Computed values

At the HSE06 level, AgNbO3 (R3c) shows a calculated smallest valence-to-conduction band separation at the same k-point of 3.57 eV. Experiment gives AgNbO3 (Pbcm) an optical gap of 2.8 eV (roughly, at an unstated temperature, by optical absorption, on a polycrystal).
At the HSE06 level, InKSb4 (No. 62) shows a calculated smallest valence-to-conduction band separation at the same k-point of 0.73 eV.
At the r2SCAN level, SnLa4PbS8 (No. 82) shows a calculated smallest valence-to-conduction band separation at the same k-point of 2.31 eV and a calculated Eg (with SOC) of 1.85 eV.
According to HSE06, Fe2ZnGa4Ge (Pnnm) has a calculated smallest valence-to-conduction band separation at the same k-point of 1.20 eV.
At the r2SCAN+rVV10 level, VInO4-III shows a calculated smallest valence-to-conduction band separation at the same k-point of 3.58 eV.
According to r2SCAN, Be4BN2 (No. 166) has a calculated smallest valence-to-conduction band separation at the same k-point of 1.89 eV.
At the HSE06 level, Pt3PbO6 (No. 65) shows a calculated smallest valence-to-conduction band separation at the same k-point of 0.35 eV.
At the HSE06 level, K2Na2BeP2 (R-3m) shows a calculated smallest valence-to-conduction band separation at the same k-point of 1.61 eV.